First-principles data

copper germanium sulfide [Cm] (chemically ordered, Imm2) was studied in SCAN, where its calculated band gap equals 0.00 eV. Measurements on Cu2GeS3 (Cc) find a band gap of 1.59 eV (exciton photoluminescence).
Within DFT-HSE06, PtCd15 [P-6m2] is found to have a calculated band gap of 0.00 eV.